Calculated properties

HSEsol gives Y7Sc4AlN12 (Cm) a formation energy from the elements of -1.9 eV/atom.

r²SCAN predicts that rhombohedral Co₃RuPd₂ (#160) has a formation energy from the elements of 0.1 eV/atom.

r²SCAN gives gersdorffite-P213 (NiAsS) a formation energy from the elements of -0.4 eV/atom.

r²SCAN gives tetragonal Ta₅Ni₁₃Pd₂ (#139) a formation energy from the elements of -0.3 eV/atom.

r²SCAN gives tetragonal Zr₃Pd₆In (#123) a formation energy from the elements of -0.7 eV/atom.

Measurements on TeO2 (P41212) find a formation enthalpy of -322.7 kJ/mol. r²SCAN+rVV10 predicts that alpha-TeO₂ (#92) has a formation energy from the elements of -1.1 eV/atom.

r²SCAN+rVV10 predicts that trigonal LiTlBaMgCrO₄(PO₄)₂ (#147) has a formation energy from the elements of -2.4 eV/atom.

r²SCAN+rVV10 gives tetragonal InSn₂Sb (#122) a formation energy from the elements of 0.0 eV/atom.